Calculated properties

According to r²SCAN, Ba2Pt5Hg (P2/m) has a ρ_calc of 11.85 g/cm^3, a signed distance to the hull of all other phases (positive above) of 50 meV/atom, a cohesive energy of 4.75 eV per atom and a D(E_F) of 0.43 per eV per atom.
Experimentally, HgS (F-43m) has a volume of 25.05 Å³/atom (diffraction). At the r2SCAN+rVV10 level, β-HgS (F-43m, #216) shows an atomic volume of 25.6 A^3/atom.
At the r²SCAN level, KNa4Ca4V4O16F (I-4) shows a ρ_calc of 3.15 g/cm^3, a signed distance to the hull of all other phases (positive above) of 5 meV/atom and a cohesive energy of 5.47 eV per atom.
At the r2SCAN+rVV10 level, GaAl3P4 (Cm) shows a formation energy of -0.67 eV per atom.
According to r2SCAN+U, CuTiO3 (Cc, #9) has a calculated minimum direct band gap of 1.82 eV.
According to r2SCAN+rVV10, ZrGeO4 (I41/a, #88) has a ρ_calc of 6.06 g/cm^3 and a cohesive energy of 6.45 eV per atom.
According to perturbation theory (r2SCAN), Ag4MgCdGe2Te8 (P-4, #81) (temperature: 900, bands: hse06, carriers: holes, doping: 19) has a high-frequency dielectric constant ε_∞ used in the AMSET calculation of 10.7.
At the r²SCAN level, the (102) surface of ZnAl2Te4 (I-4) shows a surface energy per unit area of 0.45 J/m2.
According to r²SCAN, BaMg2BiSb (P2/m) has a calculated energy band gap of 1.09 eV.
According to r²SCAN, ScOs (Pm-3m, #221) has a formation energy of -0.35 eV per atom.
At the r²SCAN level, ScTiH3 (P4/nmm, #129) shows an atomic volume of 9.3 A^3/atom.
At the r2SCAN+rVV10 level, Li2BiSbSe4 (R-3m, #166) shows an atomic volume of 23.4 A^3/atom.